Compound, Symmetry, Case, Theory, Remark, Result, lab value
PdNi₃, Pmmm, "(110) surface plane, 8.3-Å-thick slab", GGA-PBEsol, -, workfunction 5.19 eV, -
CsRbSnCl6, F-43m, -, r²SCAN, -, mean clamped-ion dielectric constant 2.733; n∞ (orientational average) 1.653; double refraction (ne − no) 0.000, -
bismuth oxyselenide (Bi₂O₂Se), I4/mmm, "(101) surface plane, 3.7-Å-thick slab", PET-OMAD-S (machine-learned potential), -, surface energy γ 0.43 J/m^2, -
indium monophosphide (InP), -, "(110) surface plane, 8.4-Å-thick slab", HSE06@PBE, -, E_vac − E_VBM 5.63 eV, "ionisation energy 5.69 eV ((110) face, photoelectric threshold)"
β-GaS, P63/mmc, "sheet, 1 layer", PBE+D3(BJ), -, directionally averaged hole effective mass (harmonic mean) 4.347 mₑ, -
AuGa, Pnma, "(001) surface, 6.3 Å film", GGA-PBE, -, workfunction 4.05 eV, -
Zr2TaC3, P-3m1, "(10-10) surface, 8.4 Å film", GGA-PBEsol, -, average DOS within approximately ±0.2 eV of the Fermi level 0.398 states/eV per atom, -
LaAu, Cmcm, "(010) surface plane, 22.7-Å-thick slab", DFT-LDA, -, average DOS within approximately ±0.2 eV of the Fermi level 0.898 states/eV per atom, -
InGaSSe, R3m, "2D slab, 1-layer slab", PBE+D3(BJ), -, mean nearest-neighbour (NN) spacing 2.509 angstrom; distance between the outermost atomic planes 5.023 angstrom; lattice parameter along the a axis 3.816 angstrom, -
alpha-zirconium, P6₃/mmc, "(101̄0) surface plane, 11.0-Å-thick slab", GGA-PBEsol, -, average DOS within approximately ±0.2 eV of the Fermi level 1.418 states/eV per atom, -
ordered Hf₀.₂₅Ti₀.₇₅Si₂, Amm2, "substitutional In on the Si site (InSi) (next to 2 Hf, 6 Si and 4 Ti), 6.25% In-doped", GGA-PBE, -, average DOS within approximately ±0.4 eV of the Fermi level 0.295 states/eV per atom, -
InGaAl4As6, C222, -, PBEsol+D3(BJ), -, directionally averaged hole effective mass (harmonic mean) 0.197 mₑ; mixing energy relative to GaAl₂As₃ and InAl₂As₃ in the I4̄m2 structure 0.181 meV/atom, -
ordered Mg₀.₆₂₅Zn₀.₃₇₅O, R3m, "substitutional F on the O site (FO) (site 3 of 8), 4.17% F-doped", HSE, "doubtful: the moment doesn't fit the electron count, so bands are partly filled on this k-mesh", calculated widest gap in the density of states around EF 3.439 eV; calculated HOMO-LUMO energy gap ΔEHL 0.000 eV; net magnetic moment of the simulation cell (spin only) 0.556 μ_B; maximum local spin moment 0.037 μ_B, -
NaCl-type silver monochloride, -, -, PET-OMAD-S+D3(BJ) (machine-learned potential), -, formation enthalpy -0.43 eV atom⁻¹, "formation enthalpy -127.1 kJ/mol, or -0.6587 eV/atom (chlorargyrite, 298.15 K)"
Ga₆SeS₅, -, "substitutional Zn on the Ga site (ZnGa) (site 3 of 6) in a sheet, substitution level 1/18", DFT-LDA, -, lattice parameter along the a axis 3.606 angstrom; lattice constant b 18.73 angstrom; distance between the outermost atomic planes 4.832 angstrom; mean dopant-site bond length (CN = 4) 2.318 angstrom; relative change in area per atom 0.910 %, -
IrO2, P42/mnm, "(100) surface, 4.5 Å film", DFT-LDA, -, average DOS within approximately ±0.2 eV of the Fermi level 0.914 states/eV per atom, -
Sc₂AlInN₄, Cmmm, -, GGA-PBE, -, Hill shear modulus 134.4 GPa; Hill-averaged Young's modulus 327.2 GPa; mixing energy relative to Sc₃InN₄ and Al₃InN₄ in the Cmmm structure 39.48 meV/atom; directionally averaged hole effective mass (harmonic mean) 0.296 mₑ, -
molybdenum(IV) oxide (MoO₂), Fd3̄m, -, GGA-PBEsol, -, mean atomic volume 11.1 Å³ per atom, MoO2 (P21/c): volume 10.96 Å³/atom (diffraction)
wurtzite aluminum monophosphide, P6₃mc, "(112̄0) surface plane, 17.4-Å-thick slab", r²SCAN, -, E_vac − E_VBM 5.91 eV, -
MgLa2TiO6, P21/c, "(010) surface, 8.4 Å film", GGA-PBEsol, -, mean nearest-neighbour (NN) spacing 2.020 angstrom; slab thickness d between the centres of the outermost atoms 7.468 angstrom; smallest interatomic separation 1.837 angstrom, -
alpha-germanium(II) selenide, -, "2D slab, number of layers: 3", DFT-LDA, -, calculated VBM–CBM gap 0.91 eV, "GeSe (Pnma): band gap 1.26 eV (nanostructure, 4 layers, diffuse reflectance)"
MgCd₂ZnS₄, P3m1, -, GGA-PBEsol, -, directionally averaged hole effective mass (harmonic mean) 0.471 mₑ; Hill shear modulus 19.37 GPa; Hill-averaged Young's modulus 52.72 GPa; single-crystal elastic constant C11 88.72 GPa; single-crystal elastic constant C12 51.28 GPa, -
L12 CuPd₃, -, -, GGA-PBE, -, volumetric mass density 10.93 g/cc; mean nearest-neighbour (NN) spacing 2.740 angstrom; lattice parameter along the a axis 3.875 angstrom; mean separation ⟨d⟩ between palladium and its 12 closest neighbors 2.740 angstrom; mean separation ⟨d⟩ between copper and its 12 closest neighbors 2.740 angstrom, -
GaAl2As3, Imm2, "(010) surface, 12.1 Å film", r²SCAN, doubtful: it includes the strain energy of another functional's geometry, surface energy γ 0.88 J/m^2, -
PtCu, -, "(112̄0)-oriented slab, ~10 Å thick ({110} of the parent cubic lattice), outermost Cu replaced by Ag", r²SCAN, -, average DOS within approximately ±0.2 eV of the Fermi level 0.526 states/eV per atom, -
HfTiO4, C2/m, "(100) surface, 12.2 Å film", GGA-PBE, -, electron affinity (EA) 3.47 eV, -
zirconium(IV) oxide (ZrO₂), P4₂/nmc, "substitutional N on the O site (NO), substitution level 1/16", SevenNet-0 (machine-learned potential), "doubtful: the cells may differ in a second way, such as a distortion that only some of them made, so their differences needn't come from the stated change", substitution energy 5.02 eV, -
Pb5SSe2Te2, R3m, "(010) surface, 8.8 Å film", GGA-PBE, -, E_vac − E_VBM 4.71 eV, -
Ga₂AlAs₂Sb, P3m1, -, TPSS, doubtful: it includes the strain energy of another functional's geometry, formation enthalpy -0.27 eV atom⁻¹, -
AlSb, F-43m, "(110) surface, 11.0 Å film", SCAN, -, surface energy γ 0.69 J/m^2, -
Fe₄S₂TeSe, -, 2D slab, GGA-PBE, doubtful: the cell and its end members may not have kept one structure, enthalpy of mixing from the two-dimensional end members Fe₂SSe and Fe₂STe of the same structure type -0.95 meV/atom, -
GST-124 (GeSb₂Te₄), R3m, "2D slab, 1-layer slab", optB88-vdW, -, cleavage energy Ecl 0.42 J/m^2, -